First-principles data

HfTiSi2O8 (C222), -2.25% uniaxial strain along [010] / r2SCAN (remark: doubtful: two programs disagree under PBEsol) / lattice thermal conductivity at 300 K, averaged over x, y and z: 4.702 W/(m·K) / orientation-averaged phonon thermal conductivity at 300 K for isotopically pure material: 4.708 W/(m·K)
layered α-lithium aluminium oxide / PET-MAD-S 1.6 (machine-learned potential) / lattice thermal conductivity at 300 K, averaged over x, y and z: 24.81 W/(m·K) / in-plane (⊥ c) lattice thermal conductivity at 300 K: 31.62 W/(m·K) / κL along the c axis at 300 K: 11.20 W/(m·K) / orientation-averaged phonon thermal conductivity at 300 K for isotopically pure material: 25.95 W/(m·K) [measured: LiAlO2 (P41212): thermal conductivity = 13.5 W/(m K) (300 K, experimental value quoted from Ortiz et al.)]
wurtzite CdS (P63mc) / PET-OMat-S (machine-learned potential) / lattice thermal conductivity at 300 K, averaged over x, y and z: 15.56 W/(m·K) / in-plane (⊥ c) lattice thermal conductivity at 300 K: 14.96 W/(m·K) / κL along the c axis at 300 K: 16.76 W/(m·K) / orientation-averaged phonon thermal conductivity at 300 K for isotopically pure material: 16.29 W/(m·K) [measured: thermal conductivity = 0.2 W/(cm K) (300 K), thermal conductivity = 14 W/(m K) (greenockite, in the basal plane), thermal conductivity = 16 W/(m K) (greenockite, along c)]
ZB gallium monoarsenide / PET-OMat-S (machine-learned potential) / lattice thermal conductivity at 300 K, averaged over x, y and z: 30.84 W/(m·K) / orientation-averaged phonon thermal conductivity at 300 K for isotopically pure material: 31.45 W/(m·K) [measured: thermal conductivity = 0.46 W/(cm K) (300 K)]
zinc orthosilicate (P-3m1) / r2SCAN / lattice thermal conductivity at 300 K, averaged over x, y and z: 2.218 W/(m·K) / in-plane (⊥ c) lattice thermal conductivity at 300 K: 1.715 W/(m·K) / orientation-averaged phonon thermal conductivity at 300 K for isotopically pure material: 2.232 W/(m·K)
MgZnSe2 (P3m1) / r2SCAN / lattice thermal conductivity at 300 K, averaged over x, y and z: 14.27 W/(m·K) / in-plane (⊥ c) lattice thermal conductivity at 300 K: 15.24 W/(m·K) / κL along the c axis at 300 K: 12.34 W/(m·K) / orientation-averaged phonon thermal conductivity at 300 K for isotopically pure material: 15.29 W/(m·K)
aluminium monoxycarbide (P-4m2), ε_biax = -1% in the (001) plane / PET-OMAD-S (machine-learned potential) / lattice thermal conductivity at 300 K, averaged over x, y and z: 51.92 W/(m·K) / in-plane (⊥ c) lattice thermal conductivity at 300 K: 56.66 W/(m·K) / κL along the c axis at 300 K: 42.46 W/(m·K) / orientation-averaged phonon thermal conductivity at 300 K for isotopically pure material: 52.01 W/(m·K)
CaMg2Sb2 (P-3m1) / PET-OMat-S (machine-learned potential) / lattice thermal conductivity at 300 K, averaged over x, y and z: 4.449 W/(m·K) / in-plane (⊥ c) lattice thermal conductivity at 300 K: 4.463 W/(m·K) / κL along the c axis at 300 K: 4.423 W/(m·K) / orientation-averaged phonon thermal conductivity at 300 K for isotopically pure material: 4.489 W/(m·K) [measured: thermal conductivity = 4.55 W/(m K) (polycrystal, 295 K, laser flash)]
Mg2STe (I-42d) / PET-OMAD-S+D3(BJ) (machine-learned potential) / lattice thermal conductivity at 300 K, averaged over x, y and z: 5.401 W/(m·K) / in-plane (⊥ c) lattice thermal conductivity at 300 K: 5.515 W/(m·K) / κL along the c axis at 300 K: 5.173 W/(m·K) / orientation-averaged phonon thermal conductivity at 300 K for isotopically pure material: 5.545 W/(m·K)
AlB2N3 (I-4m2), pressure: 3 GPa / PET-MAD-S 1.6 (machine-learned potential) / lattice thermal conductivity at 300 K, averaged over x, y and z: 215.2 W/(m·K) / in-plane (⊥ c) lattice thermal conductivity at 300 K: 249.1 W/(m·K) / orientation-averaged phonon thermal conductivity at 300 K for isotopically pure material: 231.5 W/(m·K)
CaMg2AsP (P-3m1), superlattice, 2/2 stacking / PET-MAD-S 1.6 (machine-learned potential) / lattice thermal conductivity at 300 K, averaged over x, y and z: 5.160 W/(m·K) / in-plane (⊥ c) lattice thermal conductivity at 300 K: 6.099 W/(m·K) / κL along the c axis at 300 K: 3.281 W/(m·K) / orientation-averaged phonon thermal conductivity at 300 K for isotopically pure material: 5.243 W/(m·K)
elemental silicon-III, uniaxial [111] strain of +2.4% / PET-MAD-S 1.6 (machine-learned potential) (remark: metallic, and in good metals electrons carry most of the heat; the lattice part leaves out scattering by electrons, so may be too high) / lattice thermal conductivity at 300 K, averaged over x, y and z: 35.59 W/(m·K) / in-plane (⊥ c) lattice thermal conductivity at 300 K: 34.15 W/(m·K) / κL along the c axis at 300 K: 38.47 W/(m·K) / orientation-averaged phonon thermal conductivity at 300 K for isotopically pure material: 36.80 W/(m·K) [measured: unstrained Si (Ia-3): thermal conductivity = 20 W/(m K) (polycrystal, 300 K, measured total)]
ZnHgTe2 (P-4m2) / PET-OMAD-S (machine-learned potential) / lattice thermal conductivity at 300 K, averaged over x, y and z: 1.569 W/(m·K) / in-plane (⊥ c) lattice thermal conductivity at 300 K: 1.758 W/(m·K) / κL along the c axis at 300 K: 1.190 W/(m·K) / orientation-averaged phonon thermal conductivity at 300 K for isotopically pure material: 1.580 W/(m·K)
MgZnO2 (P-3m1), uniaxial [0001] strain of -0.5% / PET-OMat-S (machine-learned potential) / lattice thermal conductivity at 300 K, averaged over x, y and z: 5.395 W/(m·K) / in-plane (⊥ c) lattice thermal conductivity at 300 K: 5.991 W/(m·K) / κL along the c axis at 300 K: 4.204 W/(m·K) / orientation-averaged phonon thermal conductivity at 300 K for isotopically pure material: 5.481 W/(m·K)
CuBiS2 (Pnma), uniaxial [001] strain of -0.8% / PET-OMat-S+D3(BJ) (machine-learned potential) / lattice thermal conductivity at 300 K, averaged over x, y and z: 2.810 W/(m·K) / orientation-averaged phonon thermal conductivity at 300 K for isotopically pure material: 2.817 W/(m·K) [measured: unstrained CuBiS2 (Pnma): thermal conductivity = 0.5 W/(m K) (300 K)]
BeZnTe2 (P-4m2), +0.8% uniaxial strain along [110] / r2SCAN / lattice thermal conductivity at 300 K, averaged over x, y and z: 20.04 W/(m·K) / in-plane (⊥ c) lattice thermal conductivity at 300 K: 21.14 W/(m·K) / κL along the c axis at 300 K: 17.85 W/(m·K) / orientation-averaged phonon thermal conductivity at 300 K for isotopically pure material: 22.07 W/(m·K)